[PBE] cubic Li2MnAs (F-43m): volume = 14.2 Å³ per atom
[r2SCAN+rVV10] triclinic BaSbO2(OH)3 (P-1): volume = 10.9 Å³ per atom
[PBE] EuSn3 (Pm-3m): volume = 27.3 Å³ per atom
[r2SCAN] cubic Cs2TlBi (Fm-3m): volume = 46.9 Å³ per atom
[r2SCAN] Eu2Lu4Zn3Al3 (I4/mmm): volume = 22.9 Å³ per atom
[r2SCAN+U] hexagonal SrFe2O4 (P6_322): volume = 15.2 Å³ per atom [measured: SrFe2O4 (P21/c): volume 14.32 Å³/atom (diffraction)]
[r2SCAN+U] triclinic MoP2O7 (P-1): volume = 13.7 Å³ per atom [measured: MoP2O7 (Pa-3): volume 12.53 Å³/atom (diffraction)]
[r2SCAN+D4] monoclinic CuAuBr4 (C2): volume = 29.8 Å³ per atom